DFT (PBE) predicts that rhombohedral ferric sulfide (0001) in R-3c (4.7 Å film) (remark: doubtful) has a calculated bandgap energy of 0.00 eV.

optB88-vdW gives WMoTe4 in Cm a calculated bandgap energy of 0.84 eV.

DFT (r2SCAN) gives the (100) surface of Ga5P3As2 in I-4m2 (7.9 Å film) a calculated bandgap energy of 1.40 eV. In the lab, bulk GaAs0.4P0.6 (alloy, F-43m) shows a band gap of 2.1 eV (300 K).

HSE06@PBE predicts that monoclinic AgBi2S3Br (010) in P2_1/m (10.0 Å film) has a calculated bandgap energy of 2.04 eV.

DFT (r2SCAN) gives orthorhombic Co3Ni3P4 in Pmm2 a calculated bandgap energy of 0.00 eV.

hybrid DFT (HSE06) predicts that rhombohedral Ta2Mo2O11 in R-3m has a calculated bandgap energy of 3.99 eV.

HSEsol gives tetragonal AgCuO (100) in P4_322 (4.4 Å film) a calculated bandgap energy of 1.37 eV.

DFT (r2SCAN) gives rhombohedral Au4Cu (10-11) in R-3m (5.0 Å film) a calculated bandgap energy of 0.00 eV.